AuBiO2 (P3m1) by GGA-PBE (remark: doubtful: it includes the strain energy of another functional's geometry) -> heat of formation -0.31 eV/atom
ZrPCl (P3m1) by r2SCAN+rVV10 -> heat of formation -1.37 eV/atom
AuAgIn (R3m) by PET-OMAD-S (machine-learned potential) -> heat of formation -0.01 eV/atom
In2NP (P3m1) by PBE+D3(BJ) -> heat of formation 0.08 eV/atom
TiPtSi4 (Amm2) by r²SCAN (remark: doubtful: it includes the strain energy of another functional's geometry) -> heat of formation -0.14 eV/atom
VWMoSi6 (Fmm2) by r²SCAN (remark: doubtful: it includes the strain energy of another functional's geometry) -> heat of formation -0.39 eV/atom
MnVBi2 (P-3m1) by SevenNet-0 (machine-learned potential) -> heat of formation 0.28 eV/atom
Ca3MgF8 (Cmmm) by PET-MAD-S 1.6 (machine-learned potential) -> heat of formation -4.10 eV/atom
VFe5Co4 (P4/mmm) by r²SCAN (remark: doubtful: it includes the strain energy of another functional's geometry) -> heat of formation -0.16 eV/atom
Ru2IrNi (Pmm2) by PET-OMat-S (machine-learned potential) -> heat of formation 0.05 eV/atom
Zr4Ti2NbN7 (R-3m) by GGA-PBE -> heat of formation -1.61 eV/atom
ordered Zr0.75Hf0.25O2 (R-3m) by rSCAN (remark: doubtful: it includes the strain energy of another functional's geometry) -> heat of formation -3.79 eV/atom
NiPdGe (P-62m) by SevenNet-l3i5 (machine-learned potential) -> heat of formation -0.43 eV/atom
InGaNSb (Cm) by PET-MAD-S 1.6 (machine-learned potential) -> heat of formation 0.35 eV/atom
LiCoSbO4 (Imma) by PBE+U -> heat of formation -1.90 eV/atom
Hf2SeSCl4 (P4/mmm) by PET-MAD-S 1.6 (machine-learned potential) -> heat of formation -1.67 eV/atom
ordered Hf0.5Ti0.5O2 (P4/mmm) by GGA-PBEsol -> heat of formation -3.23 eV/atom [experiment: HfTiO4 (orthorhombic alpha-PbO2 type, disordered, Pbcn): formation enthalpy = -2034 kJ/mol (powder, 298 K, oxide-melt solution calorimetry with tabulated oxide enthalpies)]
MgCd2Se3 (P3m1), P3m1-ordered, unlike-pair fraction 33% by rSCAN (remark: doubtful: it includes the strain energy of another functional's geometry) -> heat of formation -0.98 eV/atom
ordered Sn0.5GeSi1.5N4 (Pm) by r²SCAN (remark: doubtful: two programs disagree under PBEsol) -> heat of formation -0.57 eV/atom
YN (P63/mmc), starting from the wurtzite structure by GGA-PBE -> heat of formation -1.64 eV/atom [experiment: YN (fcc, Fm-3m): formation enthalpy = -71.5 kcal/mol (298 K)]
ordered Hg0.5Zn0.5S (P3m1) by revPBE -> heat of formation -0.46 eV/atom
Co6SnGeC2 (P4/mmm) by GGA-PBEsol -> heat of formation -0.07 eV/atom
ScP2S4I (P4/mmm) by r2SCAN+rVV10 (remark: doubtful: it includes the strain energy of another functional's geometry) -> heat of formation -0.57 eV/atom
delta-NbN by GGA-PBEsol -> heat of formation -1.17 eV/atom [experiment: NbN (phase not stated): formation enthalpy = -236.4 kJ/mol, or -1.225 eV/atom (298.15 K)]